First-principles data

When cubic SnTe is calculated with PBEsol, the atomic volume is 31.1 A^3/atom. In the lab, it shows a volume of 31.55 Å³/atom (diffraction).
We ran PBE+SOC on a two-dimensional (2D) nanosheet of InS (uniaxial strain of -1.5% in the sheet plane, transverse to the shortest primitive vector) (remark: doubtful) and found that its directionally averaged hole effective mass (harmonic mean) is 3.791 mₑ.